DFT results

| Crystal | Symmetry | System | experimental value | Theory | Remark | Result |
|---|---|---|---|---|---|---|
| hexagonal CsZnAs | P63/mmc | - | - | PET-OMAD-S (machine-learned potential) | - | C44 15.91 GPa; Poisson's ratio (Voigt–Reuss–Hill average) 0.213; polycrystalline longitudinal elastic wave velocity v_l 3.519 km/s; isotropic aggregate V_S 2.124 km/s; elastic Debye temperature θ_D 225.5 K |
| tetragonal Mg2Ag2AsP | P4mm | periodic 1/1 multilayer | - | DFT-PBEsol | - | elastic Debye temperature θ_D 299.6 K |
| rhombohedral SrZrN2 | R-3m | - | - | DFT-HSE06 | - | calculated energy gap 1.15 eV |
| Pt5Sn | Cmmm | - | - | DFT-HSE06 | doubtful: it includes the strain energy of another functional's geometry | enthalpy of formation -0.34 eV atom⁻¹ |
| orthorhombic Ca2Pt2Al | Immm | - | - | DFT-r2SCAN | - | enthalpy of formation -1.07 eV atom⁻¹ |
| trigonal TaNbS4 | P3m1 | periodic 2/2 multilayer | - | optB86b-vdW | - | density of states within about 0.4 eV of the Fermi energy 0.559 states/eV per atom |
| orthorhombic Cr4Fe2AlGa | Pmmn | periodic 2/2 multilayer | - | SevenNet-0 (machine-learned potential) | - | polycrystalline shear modulus in the Voigt-Reuss-Hill approximation 72.43 GPa; Young's modulus E in the Hill approximation 195.0 GPa; Poisson's ratio (Voigt–Reuss–Hill average) 0.346; polycrystalline longitudinal elastic wave velocity v_l 6.453 km/s; isotropic aggregate V_S 3.132 km/s; elastic Debye temperature θ_D 461.5 K |
| monoclinic Ba2Au2GaSn | P21/c | periodic 2/2 multilayer | - | DFT-HSE06 | - | enthalpy of formation -0.63 eV atom⁻¹ |
| monoclinic Ti4CrWAl2Ga2 | P2/m | periodic 2/2 multilayer | - | PET-OMat-S (machine-learned potential) | - | elastic Debye temperature θ_D 399.6 K |
| tetragonal YSiGe | I-4m2 | periodic 1/1 multilayer | - | r2SCAN+SOC | - | mean atomic volume 20.4 A^3/atom |
| monoclinic Ca6S5 | C2/m | - | - | DFT-r2SCAN | doubtful | conduction-band effective mass 0.62 m₀ |
| tetragonal Fe6Al2N | P4/mmm | - | - | HLE17 | - | density of states within about 0.4 eV of the Fermi energy 0.661 states/eV per atom; spin polarization around the Fermi energy -56.33 %; maximum site-projected spin moment 2.575 Bohr magnetons |
| SnO | Pmn21 | - | SnO (P4/nmm): volume = 17.48 Å³/atom (diffraction) | rev-vdW-DF2 | - | mean atomic volume 19.0 A^3/atom |
| tetragonal FeCo2Pt2Pd3 | I4mm | periodic 1/1 multilayer | - | DFT-r2SCAN | - | magnetic moment 1.06 μB per atom |
| hexagonal BiSeI | P63mc | - | - | DFT (LDA) | - | compression modulus 31 GPa |
| CaCoAuSiGe | Imm2 | 3 + 3 superlattice | - | DFT-PBEsol | - | density ρ 7.692 g/cm³; ⟨d_NN⟩ 2.568 Å; a-axis lattice constant 4.080 Å; b-axis lattice constant 4.096 Å; lattice parameter c 30.75 Å; average distance from Si to its 5 nearest neighbors 2.411 Å |
| ZrTa2NiSi4 | Pm | - | - | SevenNet-0 (machine-learned potential) | - | enthalpy of formation -0.56 eV atom⁻¹ |
| Ta4VW | Pmmm | 2 + 2 superlattice | - | DFT-PBEsol | - | mean atomic volume 16.6 A^3/atom |
| tetragonal CeSeBr | P4/nmm | - | - | BEEF-vdW | - | magnetic moment 0.33 μB per atom |
| hexagonal TaNbB4 | P6/mmm | periodic 1/1 multilayer | - | BEEF-vdW | - | compression modulus 297 GPa |
| LuScMn2Ru2Si4 | C222 | - | - | DFT-PBEsol | - | enthalpy of formation -0.73 eV atom⁻¹ |
| tetragonal Ta2VMn | P4/mmm | - | - | DFT-PBEsol | - | mean atomic volume 14.6 A^3/atom |
| cubic V6RhGa | Pm-3 | - | - | r2SCAN+rVV10 | - | density of states within about 0.4 eV of the Fermi energy 1.014 states/eV per atom |
| monoclinic VWIr4 | P2/c | periodic 2/2 multilayer | - | DFT-r2SCAN | - | average distance from W to its 12 nearest neighbors 2.721 Å; average distance from V to its 12 nearest neighbors 2.706 Å |